Simulation summary

## NbO<sub>6</sub>Sr<sub>2</sub>Ti (P4/mmm, no. 123), +4.5% biaxial strain in the (001) plane
PBEsol results
average DOS within approximately ±0.2 eV of the Fermi level: 0.230 states/eV per atom
strain energy: 57.02 meV/atom
mean in-plane stress (negative in compression): 14.73 GPa

## ordered Cd<sub>0.5</sub>Zn<sub>0.5</sub>S (P3m1, no. 156), -2% biaxial strain in the (11-20) plane
PBEsol results
remark: without LO-TO splitting
highest Γ-point phonon frequency: 336 cm^-1

## MgNb<sub>2</sub>O<sub>6</sub> (Cmmm, no. 65)
PBE results
ΔE<sub>f</sub>: -2.71 eV atom⁻¹
experimental value: MgNb2O6 (Pbcn): formation enthalpy -2.966 eV/atom (powder, DSC heat of reaction of MgO with Nb2O5)

## ordered Hf<sub>0.5</sub>Zr<sub>0.5</sub>O<sub>2</sub> (R-3m, no. 166)
MACE-MPA-0 (machine-learned potential) results
ΔE<sub>f</sub>: -3.55 eV atom⁻¹

## MgO (Fm-3m), at 9 GPa
PBE0@PBE results
computed band-gap energy: 7.86 eV
experimental value: MgO (rock-salt, Fm-3m) at ambient pressure: band gap 7.8 eV (approximate)

## FePt (R-3m, no. 166), +4.5% shear strain between [0001] and [1-100]
PBE results
computed band-gap energy: 0.00 eV
experimental value: unstrained FePt (P4/mmm): band gap 0 eV (metallic, no gap)

## C<sub>4</sub>GeSi<sub>4</sub>Sn (R3m, no. 160)
SevenNet-0 (machine-learned potential) results
ΔE<sub>f</sub>: 0.21 eV atom⁻¹

## AsKOSi (R3m, no. 160)
MACE-MPA-0 (machine-learned potential) results
remark: doubtful: it relaxed to a cell whose proportions differ from the given one's by over 8%
average volume per atom: 35.0 A^3/atom

## ReSiTi (P-62m, no. 189), +1% uniaxial strain along [0001]
PBE results
average DOS within approximately ±0.2 eV of the Fermi level: 0.253 states/eV per atom
strain energy: 1.157 meV/atom
uniaxial stress σ (positive in tension): 2.540 GPa

## CoF<sub>7</sub>Li<sub>4</sub> (F-43m, no. 216), -0.75% biaxial strain in the (001) plane
PBE results
remark: doubtful: the cells may differ in a second way, such as a distortion that only some of them made, so their differences needn't come from the stated change
computed band-gap energy: 0.00 eV

## NiAs-type BiNi
MACE-MPA-0 (machine-learned potential) results
average volume per atom: 19.9 A^3/atom

## HfV5CN5 (P3m1), -3.6% biaxial strain in the (0001) plane
MACE-MPA-0 (machine-learned potential) results
strain energy: 31.49 meV/atom
mean in-plane stress (negative in compression): -15.53 GPa

## C<sub>2</sub>La (I4/mmm, no. 139), on the lattice of YC2
MACE-MPA-0 (machine-learned potential) results
remark: without LO-TO splitting
highest Γ-point phonon frequency: 1717 cm^-1

## TeZn (P6<sub>3</sub>mc, no. 186)
PBE results
average volume per atom: 29.5 A^3/atom
experimental value: TeZn (F-43m): volume 28.22 Å³/atom (diffraction)

## Al<sub>2</sub>LuO<sub>6</sub>Y (P-3m1, no. 164), -1% biaxial strain in the (10-10) plane
PBE0@PBE results
computed band-gap energy: 6.25 eV

## IrCo2 (P3m1), -1% biaxial strain in the (0001) plane
PBE results
average volume per atom: 12.2 A^3/atom

## Nb<sub>2</sub>Ru<sub>2</sub>TaW (P4mm, no. 99), -0.75% biaxial strain in the (110) plane
TPSS results
average DOS within approximately ±0.2 eV of the Fermi level: 0.805 states/eV per atom

## AlB<sub>6</sub>N<sub>7</sub> (Fmm2, no. 42)
SevenNet-l3i5+D3(BJ) (machine-learned potential) results
ΔE<sub>f</sub>: -1.18 eV atom⁻¹

## La<sub>2</sub>LuO<sub>6</sub>Sc (Pm, no. 6)
SevenNet-0 (machine-learned potential) results
arithmetic mean of the Voigt and Reuss shear moduli: 41.34 GPa
polycrystalline Young's modulus (Hill): 112.4 GPa

## Co<sub>2</sub>NbNi (P4/mmm, no. 123), on the lattice of NbRhCo2
LDA (VWN) results
magnetic moment per atom: 0.18 μ_B/atom

## Al<sub>5</sub>Co (P2/m, no. 10), -1% biaxial strain in the (001) plane
PBE results
average volume per atom: 14.5 A^3/atom

## δ′-NbN (P63/mmc), +1% uniaxial strain along [0001]
PBE results
lowest ω<sub>opt</sub>(Γ) (< 0 if imaginary): 167.0 cm^-1

## CsCl-type AgLi, -2% uniaxial strain along [110]
vdW-DF-C09 results
average volume per atom: 14.9 A^3/atom
experimental value: unstrained AgLi (Pm-3m): volume 15.90 Å³/atom (diffraction)

## wurtzite SZn, +1.5% uniaxial strain along [0001]
PBEsol results
average volume per atom: 19.4 A^3/atom
experimental value: unstrained SZn (P63mc): volume 19.81 Å³/atom (diffraction)

## Au<sub>5</sub>Sr (P6/mmm, no. 191), +0.75% uniaxial strain along [0001]
LDA results
average DOS within approximately ±0.2 eV of the Fermi level: 0.298 states/eV per atom
strain energy: 0.335 meV/atom
uniaxial stress σ (positive in tension): 1.268 GPa

## Nb4P2O (P-6m2)
WC results
average volume per atom: 15.5 A^3/atom

## Bi<sub>2</sub>O<sub>6</sub>SnZn (Cm, no. 8)
PBE results
electron effective mass m*: 0.53 m₀

## AlBNP (P-6m2, no. 187)
rVV10 results
remark: doubtful: it relaxed to a cell whose proportions differ from the given one's by over 8%
ΔE<sub>f</sub>: -0.55 eV atom⁻¹

## WV3Se7Te (P3m1), on the lattice of WMo3Se7Te
r2SCAN+rVV10 results
average DOS within approximately ±0.4 eV of the Fermi level: 0.203 states/eV per atom
spin polarization ratio near the Fermi energy: -26.43 %
maximum spin magnetic moment on a single atom: 1.096 Bohr magnetons

## AlAs<sub>3</sub>BiIn<sub>3</sub> (R3m, no. 160)
SCAN results
average DOS within approximately ±0.2 eV of the Fermi level: 0.082 states/eV per atom

## F<sub>5</sub>Nb (I4/m, no. 87), on the lattice of BiF5
PBE+D3(BJ) results
average nearest-neighbour interatomic distance: 1.920 Å
Nb-site bond length averaged over the 6 nearest neighbours: 1.970 Å

## MnS (P6<sub>3</sub>/mmc, no. 194), at 6 GPa
LDA results
electronic density of states at the Fermi level N(E<sub>F</sub>): 0.330 states/eV per atom
maximum spin magnetic moment on a single atom: 2.916 Bohr magnetons
experimental value: MnS (α, Fm-3m) at ambient pressure: ordered moment 5 μB (for Mn, low temperature, neutron diffraction)